Compound & Space group & Case & Method & Result & experiment \\
\hline
GaInS$_{2}$SeTeZn & P1, #1 & - & r²SCAN & effective mass of electrons 0.19 m₀ & - \\
PdPtTa$_{2}$ & Cmmm, #65 & - & PBEsol & B$_{0}$ 251 GPa & - \\
monoclinic GaTe & C2/m, #12 & uniaxial strain ε = +4.5% along [010] & r²SCAN+D3(BJ) & atomic volume 31.0 Å^3/atom & unstrained GaTe (C2/m): volume = 29.94 Å³/atom (diffraction) \\
GeO$_{7}$Sc$_{2}$Si & Cm, #8 & (001) biaxial strain, ε$_{∥}$ = -2.25%, ε$_{⊥}$ = 0 & PBEsol & computed lowest direct band-gap energy E$_{dir}$ 4.952 eV & - \\
ordered Ca$_{0.5}$Sr$_{0.5}$F & R-3m, #166 & - & r²SCAN & E$_{form}$ -2.99 eV/atom & - \\
paraguanajuatite (Bi$_{2}$Se$_{3}$) & - & uniaxial strain ε = +2.4% along [11-20] & optB88-vdW & computed lowest direct band-gap energy E$_{dir}$ 0.155 eV & unstrained Bi2Se3 (tetradymite type, R-3m): band gap = 0.28 eV \\
L12 Al$_{3}$Nb & - & - & PET-OMAD-S (machine-learned potential) & B$_{0}$ 112 GPa & - \\
γ-TiAl & P4/mmm & - & LDA & lowest zone-center optical phonon frequency (negative if imaginary) 274.4 1/cm & - \\
Co3Si & P63/mmc & +2.4% uniaxial strain along [0001], other dimensions held & rVV10 & N(E) within ~0.2 eV of E$_{F}$ 1.215 states/eV per atom; E$_{strain}$ 8.153 meV per atom; uniaxial stress σ (positive in tension) 10.34 GPa & - \\
ZrHf2O & Cmmm & - & LDA & N(E) within ~0.4 eV of E$_{F}$ 0.513 states/eV per atom & - \\
CaNi4O8 & R-3m & -0.5% uniaxial strain along [0001] & v2-sregTM & N(E) within ~0.4 eV of E$_{F}$ 0.427 states/eV per atom; DOS spin polarization near E$_{F}$ 26.24 %; largest on-site spin moment 1.537 Bohr magnetons & - \\
Br$_{5}$ClCs$_{2}$Ru & I4mm, #107 & - & PBEsol & B$_{0}$ 12 GPa & - \\